{"formula": "ordered Zr0.75Ti0.25N", "sg": "Cmmm, orthorhombic", "case": "neutral V_N center (next to 2 Ti and 4 Zr), 32-atom cell", "xc": "HSE06", "density of states within about 0.4 eV of the Fermi energy [states/eV per atom]": 0.298}
{"formula": "Tl2MnSnCl6 (11-20)", "sg": "R-3, rhombohedral", "case": "14.8 Å film", "xc": "r2SCAN", "remark": "not the ground state", "E_surf [J/m2]": 0.11}
{"formula": "V5Al2 (001)", "sg": "C2/m, monoclinic", "case": "19.9 Å film", "xc": "r2SCAN", "E_surf [J/m2]": 2.65}
{"formula": "Ta3Nb4Fe", "sg": "P4/mmm, tetragonal", "xc": "r2SCAN", "density of states within about 0.4 eV of the Fermi energy [states/eV per atom]": 1.103, "spin polarisation of the electronic states near the Fermi level [%]": 0.28, "largest atomic spin magnetic moment [μB]": 2.093}
{"formula": "MoCr3Rh4 (100)", "sg": "I4/mmm, tetragonal", "case": "3.7 Å film", "xc": "r2SCAN", "remark": "not the ground state; doubtful", "density of states within about 0.2 eV of the Fermi energy [states/eV per atom]": 1.379, "largest atomic spin magnetic moment [μB]": 3.357}
{"formula": "Y2PdGe (010)", "sg": "Amm2, orthorhombic", "case": "5.8 Å film", "xc": "HSE12", "density of states within about 0.2 eV of the Fermi energy [states/eV per atom]": 0.597}
{"formula": "ScHf3Al8", "sg": "P3m1, trigonal", "case": "Pb_Al center (site 3 of 4), 1 in 24", "xc": "PBEsol", "density of states within about 0.4 eV of the Fermi energy [states/eV per atom]": 0.403}
{"formula": "RhPdAs", "sg": "P-62m", "case": "(10-10) surface, 11.1 Å film", "xc": "r2SCAN+D3(BJ)", "E_surf [J/m2]": 1.92}
{"formula": "AgCuF6", "sg": "P312", "case": "neutral F vacancy, 24-atom cell", "xc": "N12", "calculated ε(lowest unoccupied) − ε(highest occupied) [eV]": 0.000}
{"formula": "Sr2Ni3 (10-10)", "sg": "P-3m1, trigonal", "case": "3.5 Å film", "xc": "TM", "remark": "doubtful: it includes the strain energy of another functional's geometry", "E_surf [J/m2]": 1.31}
{"formula": "CaRh2Ge2", "sg": "P4/nmm", "case": "neutral Rh vacancy (4-fold site), 30-atom cell", "xc": "AM05", "density of states within about 0.4 eV of the Fermi energy [states/eV per atom]": 0.483}
{"formula": "CoTeBr", "sg": "C2/m", "case": "neutral Co-on-Te antisite, 36-atom cell, from the pure elements", "xc": "rVV10", "remark": "doubtful", "E_f [eV]": 2.59}
{"formula": "FePt2Ni", "sg": "I-4m2, tetragonal", "xc": "EAM (force field)", "volume [Å³ per atom]": 12.7}
{"formula": "cubic BaZrO3", "case": "Pd_Zr center, 1 in 8", "xc": "LDA", "calculated largest gap near E_F [eV]": 1.278, "calculated ε(lowest unoccupied) − ε(highest occupied) [eV]": 1.278, "measured": "undoped BaZrO3 (perovskite, Pm-3m): band gap 5.0 eV (powder, optical spectroscopy)"}
{"formula": "ZrMoGe", "sg": "Pnma", "case": "(100) surface, 10.5 Å film", "xc": "r2SCAN", "E_vac − E_F [eV]": 3.01}
{"formula": "Cs2AgVS4", "sg": "Fddd, orthorhombic", "case": "Ti_V center, 1 in 4", "xc": "DSH", "remark": "doubtful: a hybrid seldom loses a moment, so this one has probably kept a false state from its start", "calculated largest gap near E_F [eV]": 2.813, "calculated ε(lowest unoccupied) − ε(highest occupied) [eV]": 0.000, "net spin magnetization integrated over the cell [μB]": 0.000, "largest atomic spin magnetic moment [μB]": 0.065}
{"formula": "ordered Mg0.25Hg0.25Zn0.5S", "sg": "I-42m, tetragonal", "xc": "EV93", "calculated largest gap near E_F [eV]": 2.237, "calculated ε(lowest unoccupied) − ε(highest occupied) [eV]": 2.237}
{"formula": "ordered In0.5Ga0.5N", "sg": "Cm, monoclinic", "case": "C_N center (site 8 of 8), 1 in 16", "xc": "r2SCAN", "lattice parameter along the a axis [angstrom]": 22.63, "unit cell dimension b [angstrom]": 3.354, "c-axis lattice parameter [angstrom]": 5.868, "average distance from the dopant site to its 4 nearest neighbors [angstrom]": 2.046, "lattice volume change on a per-atom basis [%]": 0.667}
{"formula": "Na2MoCl2F4", "sg": "C2/m, monoclinic", "xc": "LDA", "remark": "doubtful: it includes the strain energy of another functional's geometry", "heat of formation [eV/atom]": -2.55}
{"formula": "half-Heusler ZrRuSb", "xc": "HISS", "calculated energy band gap [eV]": 0.00}
{"formula": "FeCoNi3 (110)", "sg": "I4mm, tetragonal", "case": "3.5 Å film", "xc": "HISS", "remark": "doubtful: the cells may be in different spin or electronic states, so their differences needn't come from the stated change", "E_vac − E_F [eV]": 4.16}
{"formula": "Si4CGe3", "sg": "C2", "case": "As substituting for Ge (site 3 of 3), 1 in 24", "xc": "HSE06", "calculated largest gap near E_F [eV]": 0.827, "calculated ε(lowest unoccupied) − ε(highest occupied) [eV]": 0.000}
{"formula": "In2Ga4Te3SSe2", "sg": "Cm, monoclinic", "xc": "PET-OMat-S+D3(BJ) (machine-learned potential)", "volume [Å³ per atom]": 28.6}
{"formula": "BiSeBr", "sg": "P3m1, trigonal", "xc": "r2SCAN+D3(BJ)", "average electron effective mass [m0]": 0.34}
{"formula": "A15 Nb3Al", "xc": "SCAN", "density of states within about 0.4 eV of the Fermi energy [states/eV per atom]": 1.235}
{"formula": "L10 NiFe", "sg": "P4/mmm, tetragonal", "xc": "BEEF-vdW", "density of states within about 0.4 eV of the Fermi energy [states/eV per atom]": 0.754, "spin polarisation of the electronic states near the Fermi level [%]": -47.67, "largest atomic spin magnetic moment [μB]": 2.655, "measured": "Fe0.5Ni0.5 (alloy, Fm-3m): ordered moment 2.6 μB (for Fe, neutron diffraction and magnetometry)"}
{"formula": "NaLiTe (100)", "sg": "P4/nmm, tetragonal", "case": "9.0 Å film", "xc": "WC", "E_vac − E_CBM [eV]": 2.46}
{"formula": "Pd3AgS4", "sg": "P42/m", "case": "B substituting for S, 1 in 16", "xc": "r2SCAN+D3(BJ)+SOC", "remark": "doubtful: it includes the strain energy of another functional's geometry", "substitution energy [eV]": 2.66}
{"formula": "MgSnP", "sg": "R-3m, rhombohedral", "xc": "PBEsol", "volume [Å³ per atom]": 26.2}
{"formula": "Mn3Co2IrSi6", "sg": "C2/m, monoclinic", "xc": "PBEsol", "incompressibility [GPa]": 247}
{"formula": "Ca3ReO6", "sg": "P21/c", "case": "Nb substituting for Re, 1 in 4", "xc": "r2SCAN+D3(BJ)", "density of states within about 0.4 eV of the Fermi energy [states/eV per atom]": 0.243, "spin polarisation of the electronic states near the Fermi level [%]": 72.36, "net spin magnetization integrated over the cell [μB]": 2, "largest atomic spin magnetic moment [μB]": 0.395}
{"formula": "KPbBi (10-10)", "sg": "P6_3mc, hexagonal", "case": "16.1 Å film", "xc": "r2SCAN+rVV10", "E_vac − E_F [eV]": 3.44}